DFT results

According to diffusion Monte Carlo on cohesion (with LDA's fixed nodes), SrZnAsF (P4/nmm) has a cohesive energy by diffusion Monte Carlo of 3.71 eV per atom.
At the r2SCAN+rVV10 level, ordered GeTe0.5Se0.5 (Pm) shows a shear modulus of 24.9 GPa and a Young's modulus of 61 GPa.
According to r2SCAN meta-GGA, the (121) face of CaRuO4 (Pbcn) has a surface energy of 0.63 J/m².
According to the RPA on the volume (on r2SCAN's orbitals), defect chalcopyrite MgGa2Se4 has a volume by the RPA of 25.14 Å³ per atom.
According to r2SCAN meta-GGA, the (102) surface of Fe3Co (P4/mmm) has a surface energy of 2.68 J/m².
According to r2SCAN+U, Li2CrO4 (R-3) has a volume of 12.4 Å³ per atom. Measurements on Li2CrO4 (R-3) find a volume of 12.68 Å³/atom (diffraction).
According to r2SCAN meta-GGA, Li4Sr3Ge2N6 (C2/m) has a shear modulus of 59 GPa and a Young's modulus of 146 GPa.
According to r2SCAN+U+rVV10, Mg2VO3 (P-3m1) has a density of 4.31 g/cm³ and an energy above competing phases of -3 meV/atom.
According to r2SCAN meta-GGA, the (100) surface of VCoSb (F-43m) has a work function of 3.97 eV.
At the r2SCAN meta-GGA level, MnPd5 (P-62m) shows a formation energy of -0.23 eV per atom.
At the r2SCAN meta-GGA level, Nb3Be2 (P4/mbm) shows an energy given off on taking up H2 of 1.41 eV per molecule and a mass that the first step takes up as H2 of 0.68 %.
According to r2SCAN meta-GGA, CeB2C (R-3m) has a largest atomic moment of 0.61 μB, a magnetisation of 0.00 T, a size of the spin polarisation at Fermi level of 0.00 % and a lead of parallel spins over the best other order of -10 meV per magnetic atom.
According to r2SCAN+U+rVV10, farringtonite-type Co3(PO4)2 has a formation energy of -2.00 eV per atom.
According to r2SCAN meta-GGA, SnVO2 (C2/m) has a volume of 13.6 Å³ per atom.
According to diffusion Monte Carlo on cohesion (with LDA's fixed nodes, against r2SCAN), orthorhombic NaClO4 (Cmcm) has a correction by diffusion Monte Carlo to the cohesive energy of -0.15 eV per atom.
At the r2SCAN meta-GGA level, the (110) surface of ZrCd7 (Fm-3m) shows a surface energy of 0.84 J/m².
At the r2SCAN meta-GGA level, Gd6NiTe2 (P-62m) shows a bulk modulus of 57 GPa.
According to r2SCAN meta-GGA, YZr3N4 (R-3m) has a volume of 12.6 Å³ per atom.
According to r2SCAN meta-GGA, ZrFe5Si3 (P63/m) (no spin) has a formation energy of -0.14 eV per atom.
At the HSE06+D3 level, CuCr2O4 (I41/amd) shows a formation energy of -1.89 eV per atom. In experiments on CuCr2O4 (I41/amd), the formation enthalpy is -1293 kJ/mol (298 K).
At the r2SCAN meta-GGA level, Sc6Au5Cd (Cmmm) shows a volume of 19.7 Å³ per atom.
According to HSE06+D3, ordered ZnTe0.5S0.5 (P-4m2) has a formation energy of -0.69 eV per atom.
At the r2SCAN+U+rVV10 level, Ni(NO3)2·2H2O (P21/c) shows a volume of 9.1 Å³ per atom.
At the r2SCAN meta-GGA level, Na2MgCl4 (Pbam) shows a shear modulus of 15 GPa and a Young's modulus of 38 GPa.